Simulation summary

monoclinic CrSe3 (space group No. 11) by r²SCAN+rVV10 → computed E_g 0.1 eV
C15H20O4S (space group P-1) by r²SCAN+rVV10 → computed E_g 3.6 eV
monoclinic Dy2Mo3Si4 (space group No. 14) by r2SCAN (remark: 4f levels left out) → computed E_g 0.0 eV
tetragonal Hg2AuAlSe4 (space group No. 121) by HSE06 → computed E_g 0.4 eV
Tl3BrF2 (space group P21/m) by HSE06 → computed E_g 3.6 eV
triclinic C10H16CaCuO10 (space group No. 2) by HSE06 → computed E_g 4.2 eV
hexagonal Sc3Ru3Ge2P (space group No. 189) by HSE06 → computed E_g 0.0 eV
orthorhombic MoIr2Si3 (space group No. 26) by HSE06 → computed E_g 0.0 eV
trigonal PbMgHgF6 (space group No. 163) by r2SCAN → computed E_g 3.3 eV
trigonal Se (space group P3121) by HSE06 → computed E_g 1.6 eV; vs measured: band gap 1.77 eV (hexagonal)
rhombohedral Li2Ba2TcO6 (space group No. 166) by HSE06 → computed E_g 1.4 eV
Sr3O2I2 (space group C2/m) by HSE06 → computed E_g 4.1 eV
tetragonal LaNiGe (space group No. 109) by r2SCAN → computed E_g 0.0 eV
cubic LaH3 by HSE06 → computed E_g 0.3 eV; vs measured: optical gap 1.87 eV
delafossite AgFeO2 (space group R-3m) by GW (G₀W₀@r²SCAN) → computed E_g 2.0 eV; vs measured: optical gap 1.82 eV (3-layer polytype, powder, diffuse reflectance)
monoclinic C12H11NO3 (space group No. 7) by HSE06 → computed E_g 4.2 eV
tetragonal LaZn2PN4 (space group No. 121) by HSE06 → computed E_g 3.2 eV
orthorhombic La4GeSiN (space group No. 63) by r2SCAN → computed E_g 0.0 eV
tetragonal Cs2Am(AsO4)2 (space group No. 141) by HSE06 → computed E_g 2.0 eV
tetragonal C10H16 (space group No. 114) by HSE06 → computed E_g 6.5 eV
tetragonal LaGdZn2As2O2 (space group No. 99) by r2SCAN → computed E_g 1.1 eV
monoclinic La2NpHfN4 (space group No. 10) by HSE06 → computed E_g 0.0 eV
monoclinic Bi2CoO5 (space group No. 15) by HSE06 → computed E_g 0.6 eV
BaAg2Al4 (space group Cmmm) by r2SCAN → computed E_g 0.0 eV